First-principles data

At the LDA level, Pb2SO (Pmc2_1) (remark: doubtful: it includes the strain energy of another functional's geometry) shows a ΔH_mix relative to PbO (Pbcm) and PbS (Pbcm) of 165.6 meV/atom.
According to optB88-vdW, Pt2SSe3 (Pm) has a near-Fermi-level density of states (DOS, window half-width ≈ 0.2 eV) of 0.113 states/eV per atom.
At the PBEsol level, zirconium(IV) sulfide(001) surface (P2_1/c) (12.4 Å film) shows an ionisation energy of 5.44 eV. In the lab, ZrS2 (P-3m1) shows an ionisation energy of 6.9 eV (single crystal, (001) face, photoemission threshold).
According to LDA, the (11-20) surface of Si2GeSn (P3m1) (8.1 Å film, hydrogen-capped) has a computed lowest direct bandgap of 1.848 eV.
At the HSEsol level, yttrium scandate(11-20) surface (P3m1) (7.1 Å film) shows an ionisation energy of 5.57 eV.
According to PBE+D3, Mg2Zn3CdO6 (Cm) has an enthalpy of formation of -1.92 eV per atom.
At the HSE06@PBE level, the (100) surface of K3AuGe4 (Pmmn) (16.4 Å film) shows an electron affinity of 2.70 eV.
According to r2SCAN, the (0001) surface of WMo2 (P-3m1) (8.2 Å film) has a surface energy per unit area of 3.36 J m⁻².
At the RPBE level, Ru3Sb (Pm-3m) (remark: doubtful: it includes the strain energy of another functional's geometry) shows an enthalpy of formation of 0.40 eV per atom.
At the PBE level, hcp cobalt(0001) surface (15.9 Å film) shows a near-Fermi-level density of states (DOS, window half-width ≈ 0.2 eV) of 0.860 states/eV per atom, a spin polarization near the Fermi level of -64.98 % and a maximum atom-resolved spin moment of 1.699 μB.
According to r2SCAN, AlB2-type vanadium diboride(11-20) surface (P6/mmm) (6.0 Å film) has a near-Fermi-level density of states (DOS, window half-width ≈ 0.2 eV) of 0.335 states/eV per atom.
According to PBE, the (100) surface of ZrTiO4 (C2/m) (10.1 Å film) has an electron affinity of 3.99 eV.
According to LDA, neutral interstitial hydrogen (H_i) in MoVS2Te2 (P3m1) (24-atom cell, from the pure elements) (remark: doubtful: it includes the strain energy of another functional's geometry) has a formation energy of -0.47 eV.
At the PBE level, L11 PtPd(11-20) surface (R-3m) (8.2 Å film) shows a near-Fermi-level density of states (DOS, window half-width ≈ 0.2 eV) of 1.884 states/eV per atom.
At the r2SCAN level, tantalum metal (Im-3m) shows a near-Fermi-level density of states (DOS, window half-width ≈ 0.4 eV) of 1.245 states/eV per atom, an isotropic shear modulus μ (Hill approximation) of 67.29 GPa, a Young's modulus (Voigt–Reuss–Hill average) of 181.8 GPa, an elastic modulus C11 of 277.3 GPa, an elastic modulus C12 of 165.6 GPa and an elastic modulus C44 of 76.20 GPa. In experiments on it, the shear modulus is 69.2 GPa (bcc, polycrystal, 298 K), the Young's modulus is 185 GPa (annealed), the C11 is 264 GPa (bcc, single crystal), the C12 is 161 GPa (bcc, single crystal, 298 K) and the C44 is 82 GPa (bcc).
According to LAK, the (100) surface of InGaS2 (Pmn21) (3.8 Å film) has a computed bandgap of 1.55 eV.